Computed values

compound	space group	case	method	remark	result	experiment
A15 Nb3Sn	Pm-3n, #223	antimony-on-niobium substitution (Sb_Nb), 1 in 24	DFT-r2SCAN	-	density of states within about 0.4 eV of the Fermi level 0.856 states/eV per atom	-
Zr5TaZn4	P4/mmm, #123	neutral vacancy on the zinc sublattice (V_Zn) (next to 1 Ta, 5 Zn and 8 Zr), 40-atom cell, from the pure elements	r²SCAN+D3(BJ)-ATM	doubtful: it includes the strain energy of another functional's geometry	defect formation energy 1.9 eV	-
W2TiVO8	Pmm2, #25	neutral vacancy on the tungsten sublattice (v_W) (site 2 of 2), 24-atom cell	DFT-PBEsol	-	density of states within about 0.4 eV of the Fermi level 0.288 states/eV per atom; spin polarisation near the Fermi level 20.18 %; net spin moment of the cell 2.749 μB; largest spin moment on one atom 0.653 μB	-
Mn3Sn	P63/mmc	-	DFT-r2SCAN	-	density of states within about 0.4 eV of the Fermi level 0.743 states/eV per atom; spin polarisation near the Fermi level -48.41 %; largest spin moment on one atom 3.849 μB	ordered moment = 3 μB (for Mn, by neutron diffraction)
MgSc2CSb	P4/mmm, #123	neutral interstitial carbon (C_i), 30-atom cell, from the pure elements	DFT-HSE06	doubtful: it includes the strain energy of another functional's geometry	defect formation energy 0.9 eV	-
LaPtAs	P6_3/mmc, #194	germanium-on-arsenic substitution (Ge_As), 1 in 12	DFT-PBEsol	-	density of states within about 0.4 eV of the Fermi level 0.313 states/eV per atom	-
Li2B4O7	I4_1cd, #110	arsenic-on-oxygen substitution (As_O) (site 3 of 4), 1 in 28	DFT-r2SCAN	-	net spin moment of the cell 1 μB; largest spin moment on one atom 0.253 μB	-
Y5Sb3	P6_3/mcm, #193	neutral vacancy on the yttrium sublattice (V_Y) (15-fold site), 32-atom cell, Sb-rich	DFT-r2SCAN	-	defect formation energy 0.4 eV	-
La2Mn3ZnGe4	P-4m2, #115	neutral germanium on the manganese site (Ge_Mn) (site 3 of 3), 30-atom cell	DFT-r2SCAN	-	density of states within about 0.4 eV of the Fermi level 0.490 states/eV per atom; spin polarisation near the Fermi level -28.59 %; net spin moment of the cell 29.66 μB; largest spin moment on one atom 3.870 μB	-
ScRhAu2	I4/mmm, #139	-	r²SCAN+SOC	-	density of states within about 0.2 eV of the Fermi level 0.336 states/eV per atom; mean Fermi velocity 3.825 10⁵ m/s	-
Ga5AlPSb5	P1, #1	neutral aluminum on the antimony site (Al_Sb) (site 3 of 5), 24-atom cell, from the pure elements	r²SCAN+SOC	-	defect formation energy 1.8 eV	-
Mg2Cd4ZnSe7	R3m	neutral Mg vacancy (site 1 of 2), 42-atom cell, from the pure elements	DFT-PBEsol	doubtful	defect formation energy 4.9 eV	-
BaInP	-	(100) film, about 8 Å thick (on the ordered crystal's own axes)	HSEsol	-	calculated band gap 0.0 eV	-
La2H5	I4_1/amd, #141	(110) surface plane, 5.8 Å film	DFT-r2SCAN	-	density of states within about 0.2 eV of the Fermi level 0.330 states/eV per atom	-
SrLa2P	R3m, #160	(11-20) surface plane, 8.1 Å film	HISS	doubtful: it includes the strain energy of another functional's geometry	surface energy 0.7 J/m²	-
Ba2Pt4Ga3Sb	C222	Pd substituting for Pt (site 1 of 3), 1 in 12	DFT-PBEsol	-	density of states within about 0.4 eV of the Fermi level 0.423 states/eV per atom	-
Cs2MnCl6	Fm-3m	-	SevenNet-0 (machine-learned potential)	-	volume 32 Å³ per atom	-
Tl2WBr6	I4/m	-	DFT-PBEsol	-	density of states within about 0.2 eV of the Fermi level 1.067 states/eV per atom; shear modulus (Hill average) 5.21 GPa; Young's modulus (Hill average) 14.35 GPa; elastic constant C11 34.77 GPa; elastic constant C12 8.71 GPa; elastic constant C13 15.87 GPa	-
ordered Cs0.4Li0.6Br	C2/m, #12	tellurium-on-bromine substitution (Te_Br) (4-fold site), 1 in 15	DFT-r2SCAN	-	net spin moment of the cell 1 μB; largest spin moment on one atom 0.463 μB	-
CaPtCuGa2	I-4m2, #119	(100) surface plane, 8.2 Å film	vdW-DF-cx	-	work function 3.4 eV	-
Cu2SiSeTe2	Cmc2_1, #36	(010) surface plane, 7.0 Å film	WC	doubtful: it includes the strain energy of another functional's geometry	surface energy 0.1 J/m²	-
Ga4AlSb5	I-4m2	Te substituting for Sb (site 1 of 3), 1 in 15	DFT-r2SCAN	-	lattice constant a 4.365 Å; lattice constant c 30.77 Å; mean distance from the doped site to its 4 nearest neighbours 2.760 Å; change in volume per atom 1.164 %	-
Ba3Ru2ZnO9	P-3m1, #164	neutral vacancy on the ruthenium sublattice (V_Ru), 30-atom cell	PBEsol+DMFT	-	largest lasting moment of a d shell in the paramagnet 1.843 μB; largest instantaneous moment of a d shell 2.317 μB	-
Y3Zn2Al3	Cmcm, #63	-	DFT-r2SCAN	-	lattice constant a 4.423 Å; lattice constant b 10.59 Å; lattice constant c 14.72 Å	-